Simulation summary

r²SCAN run on Sn2Te3 (tin telluride) (Pnma, #62), (101) facet finished: work function = 4.81 eV
r²SCAN run on Sc2BiO (scandium bismuth oxide) (P4/nmm, #129), (113) facet (remark: perhaps lowered by a distortion) finished: surface energy = 0.17 J/m²
r²SCAN+rVV10 run on SrYScO4 (strontium yttrium scandium oxide) (Pnma, #62) finished: change of the mean refractive index with pressure = 1.92 10⁻³ per GPa, largest stress-optic coefficient = 1.64 per TPa, largest acousto-optic figure of merit for longitudinal sound = 0.61 10⁻¹⁵ s³/kg, largest Brillouin figure n⁷p²/ρv = 26.3 10⁻⁹ m² s/kg
Boltzmann equation in r²SCAN+rVV10 run on Cu2SiS3 (Cmc21) finished: share of the lattice thermal conductivity that is tunnelling between modes at 300 K by the Boltzmann equation in r2SCAN = 2.00 %, ratio of the best direction's lattice thermal conductivity to the worst's at 300 K by the Boltzmann equation in r2SCAN = 1.13, lattice thermal conductivity in its worst direction at 300 K by the Boltzmann equation in r2SCAN = 6.15 W/(m K), mean width of the phonons, as a share of their frequency, at 300 K by the Boltzmann equation in r2SCAN = 2.60 %, mean lattice thermal conductivity at 300 K by the Boltzmann equation in r2SCAN = 6.44 W/(m K); vs expt.: thermal conductivity = 2.3 W/(m K) (high-temperature form, 300 K)
r²SCAN run on NaPbF3 (sodium lead fluoride) (Pna2_1, #33) finished: volume = 15.3 Å³ per atom
r²SCAN run on Sc8CN3 (R-3m, #166) finished: volume = 16.3 Å³ per atom
HSE06 run on Li2B2S5 (Cmcm, #63) finished: calculated band gap = 3.44 eV
Slack's formula on r²SCAN+U's elastic constants run on mcbirneyite (V2Cu3O8) finished: lattice thermal conductivity at 300 K by Slack's formula = 2.4 W/(m K)
r²SCAN+rVV10 run on hexagonal PdTe, (20-21) facet finished: surface energy = 0.69 J/m²
Meep, on PBEsol run on fcc Cu, gap: HSE06, wavelength: 193, period: 100, width: 30, height: 150 finished: wire-grid extinction ratio at 193 nm = 10.7 dB, wire-grid transmittance at 193 nm = 23 %
r²SCAN run on Hf2ZnN (hafnium zinc nitride) (P6_3/mmc, #194), spin-restricted finished: density = 11.67 g/cm³, cohesive energy = 5.79 eV/atom, states at Fermi level = 0.369 per eV per atom
r²SCAN run on Ba4Mo3O10 (barium molybdenum oxide) (I4/mmm, #139) finished: magnetic moment = 0.00 μB per atom
r²SCAN run on ZrNbSi (zirconium niobium silicide) (Pnma, #62), (101) facet finished: surface energy = 2.22 J/m²
Boltzmann equation in r²SCAN run on CdBeGe2As4 (I-4, #82) finished: share of the lattice thermal conductivity that is tunnelling between modes at 300 K by the Boltzmann equation in r2SCAN = 0.32 %, ratio of the best direction's lattice thermal conductivity to the worst's at 300 K by the Boltzmann equation in r2SCAN = 1.26, lattice thermal conductivity in its worst direction at 300 K by the Boltzmann equation in r2SCAN = 12.16 W/(m K), mean width of the phonons, as a share of their frequency, at 300 K by the Boltzmann equation in r2SCAN = 0.56 %, mean lattice thermal conductivity in r2SCAN at 300 K = 14.3 W/(m K)
r²SCAN run on W-Zn-Al compound WZnAl2 (I-4m2, #119) finished: magnetic moment = 0.00 μB per atom
r²SCAN+rVV10 run on NaCd4O5 (sodium cadmium oxide) (Immm, #71) finished: density = 7.28 g/cm³, energy above competing phases = 37 meV/atom, cohesive energy = 3.33 eV/atom, states at Fermi level = 0.36 per eV per atom
HSEsol run on Mg3ZnTe4 (magnesium zinc telluride) (P-43m, #215) finished: static dielectric constant = 7.9
r²SCAN run on marcasite-type RuTe2 (Pnnm) finished: shear modulus = 76 GPa, Young's modulus = 186 GPa
r²SCAN run on Zr2Co3Ga (P63/mmc), (0001) surface finished: surface energy = 2.14 J/m²
r²SCAN run on La3TbO6 (lanthanum terbium oxide) (R-3, #148) finished: formation energy = -3.72 eV per atom
r²SCAN with independent particles and HSE06's gap, at 589 nm run on Li4NH (I4_1/a, #88) finished: birefringence at 589 nm, if that lies below the direct gap = 0.148, refractive index at 589 nm, if that lies below the direct gap = 2.20
r²SCAN run on MgZn3Te4 (P-43m) finished: magnetic moment = 0.00 μB per atom
r²SCANh run on delafossite-type NbCuN2 finished: calculated least direct gap = 1.34 eV, calculated band gap with spin-orbit coupling = 1.03 eV, density = 6.21 g/cm³, energy above competing phases = 128 meV/atom; vs expt.: optical gap = 1.3 eV (optical absorption onset)
G₀W₀@r²SCAN (with r²SCAN's spin-orbit coupling added) run on In2GeTe (I-42d, #122) finished: calculated least direct gap by G0W0 with spin-orbit coupling = 0.28 eV, calculated excess of the least direct gap over the band gap by G0W0 with spin-orbit coupling = 0.00 eV
r²SCAN+rVV10 run on Ga2Cu2Te3S (C2, #5), (30-1) facet finished: surface energy = 0.56 J/m²
PBE0, of the electrons alone, at long wavelengths run on YAlO3 (Pnma) finished: birefringence = 0.025, refractive index = 1.921; vs expt.: size of the birefringence = 0.017 (single crystal, at 589 nm), refractive index = 1.95 (298 K, Ce-activated)
r²SCAN run on GaCuSeS (Cc, #9), (20-1) facet finished: surface energy = 0.48 J/m²
PBEsol run on Li-Au compound Li6Au (Cmcm, #63), (110) facet finished: surface energy = 0.53 J/m²
Boltzmann equation in r²SCAN run on olivine-type MgCaGeO4 finished: share of the lattice thermal conductivity that is tunnelling between modes at 300 K by the Boltzmann equation in r2SCAN = 5.52 %, ratio of the best direction's lattice thermal conductivity to the worst's at 300 K by the Boltzmann equation in r2SCAN = 1.56, lattice thermal conductivity in its worst direction at 300 K by the Boltzmann equation in r2SCAN = 5.09 W/(m K), mean width of the phonons, as a share of their frequency, at 300 K by the Boltzmann equation in r2SCAN = 1.64 %, mean lattice thermal conductivity at 300 K by the Boltzmann equation in r2SCAN = 6.82 W/(m K), mean lattice thermal conductivity in r2SCAN at 300 K in grains of 20 nm = 2.74 W/(m K)
r²SCAN run on Y2ScN3 (yttrium scandium nitride) (Immm, #71), carriers: holes, per-atom: 0.1 finished: superconducting temperature with 0.1 holes per atom in r2SCAN = 0.2 K, superconducting temperature by anisotropic theory with 0.1 holes per atom in r2SCAN = 0.5 K, electron-phonon coupling λ with 0.1 holes per atom in r2SCAN = 0.31, logarithmic mean energy of the phonons that couple with 0.1 holes per atom in r2SCAN = 32.1 meV
r²SCAN with independent particles and HSE06's gap run on orthorhombic TaBiO4 finished: Abbe number = 25.8, spread of the onset of absorption between polarisations = 0.11 eV, electronic permittivity by independent particles = 4.96, limiting solar efficiency of a film 500 nm thick = 0.0 %, absorption coefficient at 589 nm = 0.00 per μm
r²SCAN run on Sr-Pd-Bi compound Sr2Pd3Bi5 (Cmc2_1, #36) finished: plasma energy in r2SCAN = 2.11 eV, resistivity at 300 K of a square wire 8 nm wide in r2SCAN = 158.2 μΩ cm, phonon-limited resistivity at 77 K by Ziman's formula in r2SCAN = 42.00 μΩ cm, Drude lifetime of the electrons at 300 K = 6.15 fs, rise of the phonon-limited resistivity with temperature at 300 K in r2SCAN = 0.338 % per K, ratio of the highest to the lowest resistivity by direction in r2SCAN = 2.62